Calculated properties

Calculations on In$_{9}$AlGa$_{2}$Te$_{3}$Se$_{9}$ (P31m) with PBE+D3(BJ) yield a heat of formation of -0.43 eV/atom. Calculations on AgCuAs2Te2 (#31) with DFT-PBE yield a cell length a of 4.362 Å, a lattice constant b of 12.79 Å and a unit-cell edge length c of 5.946 Å. With DFT-PBE, we obtain for the (001) CoPdGeSi surface (P2$_{1}$) (14.1 Å slab) a work function Φ of 4.61 eV. Calculations on a neutral O vacancy (2-fold site) in HfSnSi2O8 (I-4m2) (36-atom cell) with DFT-PBEsol yield a largest atomic shift in the host crystal of 0.274 Å. Calculations on boron replacing carbon ($\mathrm{B_{C}}$) (site 4 of 4) in Si$_{3}$C$_{2}$ (R3m) (x_B = 25%) with DFT (LDA) yield an electronic density of states near the Fermi level (within about 0.4 eV) of 0.208 states/eV per atom. With DFT-PBE, we obtain for Sc$_{2}$Ta$_{2}$AlGa$_{3}$Si$_{4}$ (C2) a volume of 16.6 Å³ per atom. Calculations on a neutral boron-on-phosphorus antisite defect ($\mathrm{B_{P}}$) in wurtzite boron monophosphide (P6$_{3}$mc) (supercell size: 36 atoms, chemical potential limit: P-rich) with DFT-PBE yield a ΔE$_{f}$ of 3.96 eV. When bulk Si3N4 (amorphous) is measured, the band gap is 5.0 eV (approximate value). With PBE0@PBE, we obtain for the (0001) surface of β-Si3N4 (P63/m) (4.4 Å film) a computed VBM–CBM gap of 3.43 eV. With PET-MAD-S 1.6 (machine-learned potential), we obtain for K$_{2}$MgZnF$_{6}$ (Fm$\bar{3}$m) a Voigt–Reuss–Hill shear modulus of 45.47 GPa, a Young's modulus (Voigt–Reuss–Hill average) of 115.1 GPa, a highest zone-center phonon frequency of the computed cell of 535.5 cm⁻¹, an enthalpy of mixing ΔH$_{mix}$ from the Pm$\bar{3}$m end members KMgF$_{3}$ and KZnF$_{3}$ of 1.347 meV/atom, a Poisson's ratio ν$_{H}$ in the Hill approximation of 0.266 and a longitudinal wave speed c$_{L}$ in a polycrystal of 6.264 km s⁻¹. Calculations on the (11$\bar{2}$0) Ge$_{2}$SiC surface (R3m) (5.3 Å slab) with DFT (LDA) yield a work function Φ of 5.03 eV. Calculations on the (001) surface of CaI2 (Pnnm) (11.4 Å film) with DFT-r2SCAN yield an average nearest-neighbor distance of 3.067 Å, a separation of the film's two opposite outermost atomic planes of 9.506 Å and a minimum atomic pair distance r$_{min}$ of 3.013 Å. Calculations on the (111) face of cubic diamond (carbon) (slab thickness 16.5 Å, H-passivated) with DFT-r2SCAN yield a film thickness t between the outermost non-hydrogen atom centers of 14.86 Å and a smallest separation between two non-hydrogen atoms of 1.533 Å. With DFT-PBEsol, we obtain for the (010) Sc$_{2}$InGaN$_{4}$ surface (P2$_{1}$/m) (6.3 Å slab) an IP of 4.23 eV. With DFT-r2SCAN, we obtain for the (11$\bar{2}$0) Hg$_{2}$STe surface (R3m) (6.6 Å slab) a computed lowest direct band-gap energy E$_{dir}$ of 1.006 eV. With DFT (LDA), we obtain for the (001) face of NiSi (nickel monosilicide) (Pmmn) (9.4 Å slab) (remark: doubtful: it includes the strain energy of another functional's geometry) an E$_{surf}$ of 2.23 J m-2. With PBEsol+D3, we obtain for the (11$\bar{2}$0) wurtzite magnesium selenide surface (P6$_{3}$mc) (8.4 Å slab) (remark: doubtful: it includes the strain energy of another functional's geometry) an E$_{surf}$ of 0.61 J m-2. With PW91, we obtain for indium replacing titanium ($\mathrm{In_{Ti}}$) (site 2 of 3) in TiSiC$_{2}$ (P3m1) (1 out of 9) (remark: doubtful: it includes the strain energy of another functional's geometry) a substitutional energy of 3.62 eV. With PET-OMat-S (machine-learned potential), we obtain for the (110) AuGa$_{2}$ surface (Fm$\bar{3}$m) (4.4 Å slab) an E$_{surf}$ of 0.65 J m-2. Calculations on the (11$\bar{2}$0) TaSi$_{2}$C$_{3}$ surface (P3m1) (4.7 Å slab) with DFT (LDA) (remark: doubtful: it includes the strain energy of another functional's geometry) yield an E$_{surf}$ of 2.64 J m-2. With DFT-PBEsol, we obtain for BaSr$_{3}$Sn$_{4}$O$_{8}$ (P1) a heat of formation of -2.10 eV/atom. Calculations on the (100) NaZnP surface (P4/nmm) (12.0 Å slab) with PBE+D3(BJ) (remark: doubtful: it includes the strain energy of another functional's geometry) yield an E$_{surf}$ of 0.81 J m-2. When LiF (Fm-3m) is measured, the surface energy is 0.34 J/m² (experimental). With DFT-PBE, we obtain for the (110) face of LiF (lithium fluoride) (10.1 Å slab) an E$_{surf}$ of 0.75 J m-2. With DFT-PBE, we obtain for tellurium replacing antimony ($\mathrm{Te_{Sb}}$) (site 1 of 5) in In$_{4}$GaSb$_{5}$ (R3m) (x_Te = 6.67%) a cell length a of 4.657 Å, a unit-cell edge length c of 57.04 Å, an average nearest-neighbor distance at the 4-coordinate dopant site of 2.981 Å and a volume change per atom of 1.308 %. In the lab, Ta (bcc, Im-3m) shows a mean surface energy of 2.8 J/m². With DFT-PBE, we obtain for the (111) surface of Ta (Im-3m) (6.6 Å film) (remark: doubtful: it includes the strain energy of another functional's geometry) an E$_{surf}$ of 2.80 J m-2. Calculations on RuCoSi$_{2}$ (P2$_{1}$) with DFT-r2SCAN yield a magnetization M of 0.25 μB per atom. Calculations on a free-standing 2D crystal of HfZrN$_{2}$Cl$_{2}$ (R3m) (1L nanosheet) with PBE+D3(BJ) yield an IP of 6.65 eV. As measured, bulk BiSb3Te6 (alloy, R-3m) has a band gap of 0.17 eV (FTIR absorption edge). With DFT-HSE06, we obtain for a free-standing 2D crystal of BiSb$_{3}$Te$_{6}$ (Pm) (1L nanosheet) a computed lowest direct band-gap energy E$_{dir}$ of 1.256 eV. With PET-OMat-S (machine-learned potential), we obtain for a neutral Hf vacancy (site 3 of 3) in Hf5ZrN6 (P-6m2) (48-atom cell, from the pure elements) a ΔE$_{f}$ of 3.81 eV. With DFT-PBE, we obtain for the (10$\bar{1}$0) HfZr$_{2}$N$_{3}$ surface (P$\bar{3}$m1) (5.6 Å slab) an electronic density of states near the Fermi level (within about 0.2 eV) of 0.487 states/eV per atom. With MACE-MPA-0 (machine-learned potential), we obtain for Cd substituting for Sn in δ-AuSn (P63/mmc) (1 in 16) a substitutional energy of 0.06 eV. With DFT-PBEsol, we obtain for the (100) surface of InGaAlSb3 (Imm2) (8.9 Å film) an electron affinity of 4.02 eV. With r²SCAN+D3(BJ), we obtain for Al substituting for Mg (site 2 of 3) in MgSnO2 (Pm) (1 in 6) a cell length a of 6.371 Å, a lattice constant b of 3.911 Å, a unit-cell edge length c of 8.026 Å, an average nearest-neighbor distance at the 4-coordinate dopant site of 1.803 Å and a volume change per atom of -2.122 %.